{"compound": "LaFe2Ge2", "space_group": "I4/mmm", "method": "HSE12", "volume [Å3/atom]": 17}
{"compound": "TiW3", "space_group": "P4/mmm", "method": "HISS", "volume [Å3/atom]": 16}
{"compound": "V3Ta2", "space_group": "Fmmm, orthorhombic", "method": "HSE12s", "volume [Å3/atom]": 15}
{"compound": "Sr2Au3Ge", "space_group": "R-3m", "method": "PET-OMat-S (machine-learned potential)", "volume [Å3/atom]": 23}
{"compound": "Cr2Nb", "space_group": "I4_1/amd, tetragonal", "method": "MS-PBEl", "volume [Å3/atom]": 14, "lab value": "Cr2Nb (Fd-3m): volume = 14.13 Å³/atom (diffraction)"}
{"compound": "PdSe2", "space_group": "P2_1/c, monoclinic", "system": "(001) plane strained biaxially by +1%", "method": "rVV10", "volume [Å3/atom]": 23, "lab value": "unstrained PdSe2 (Pbca): volume = 21.20 Å³/atom (diffraction)"}
{"compound": "AgCuY", "space_group": "Cmcm, orthorhombic", "method": "r2SCAN+rVV10", "volume [Å3/atom]": 19}
{"compound": "PbCdS2", "space_group": "R3m, rhombohedral", "method": "MACE-MPA-0 (machine-learned potential)", "volume [Å3/atom]": 31}
{"compound": "Y2Se3", "space_group": "R-3c, rhombohedral", "method": "HSE06 hybrid DFT", "volume [Å3/atom]": 29}
{"compound": "AgYSe2", "space_group": "P-3m1, trigonal", "method": "r2SCAN meta-GGA", "volume [Å3/atom]": 24}
{"compound": "ZnNiY2", "space_group": "P4/mmm, tetragonal", "method": "r2SCAN meta-GGA", "volume [Å3/atom]": 21}
{"compound": "W5V3", "space_group": "Im-3m, cubic", "method": "GGA-PBEsol", "volume [Å3/atom]": 15}
{"compound": "AlIrTaLi", "space_group": "F-43m, cubic", "system": "under an applied pressure of 12 GPa", "method": "PBEsol+D3(BJ)-ATM", "volume [Å3/atom]": 13}
{"compound": "HfSiP2", "space_group": "Pm, monoclinic", "method": "PET-OMAD-S (machine-learned potential)", "volume [Å3/atom]": 16}
{"compound": "AlB4N4P", "space_group": "R3m, rhombohedral", "method": "r2SCAN meta-GGA", "volume [Å3/atom]": 8}
{"compound": "W3VC4", "space_group": "Pmm2", "method": "BEEF-vdW", "volume [Å3/atom]": 10}
{"compound": "rock salt InN", "space_group": "Fm-3m, cubic", "system": "(110) plane strained biaxially by -1.6%", "method": "GGA-PBEsol", "volume [Å3/atom]": 12, "lab value": "unstrained InN (P63mc): volume = 15.39 Å³/atom (diffraction)"}
{"compound": "InHg2CuTeS3", "space_group": "P1, triclinic", "method": "BEEF-vdW", "volume [Å3/atom]": 27}
{"compound": "Ta2NbTi3C3", "space_group": "P3m1", "method": "GGA-PBEsol", "volume [Å3/atom]": 13}
{"compound": "Ga3CuIn2O6", "space_group": "C2/m, monoclinic", "method": "GGA-PBEsol", "volume [Å3/atom]": 12}
{"compound": "Ru2AlGe", "space_group": "P4/mmm", "method": "GGA-PBEsol", "volume [Å3/atom]": 13}
{"compound": "P", "space_group": "R-3m, rhombohedral", "system": "under an applied pressure of 6 GPa", "method": "rVV10", "volume [Å3/atom]": 20, "lab value": "P (Cmce) at ambient pressure: volume = 19.03 Å³/atom (293 K, diffraction)"}
{"compound": "Mg4Ca2SSe5", "space_group": "P-1, triclinic", "method": "GGA-PBEsol", "volume [Å3/atom]": 21}
{"compound": "Fe4LaCa3C4", "space_group": "I4mm, tetragonal", "system": "(100) plane strained biaxially by -1%", "method": "r2SCAN+SOC", "volume [Å3/atom]": 16}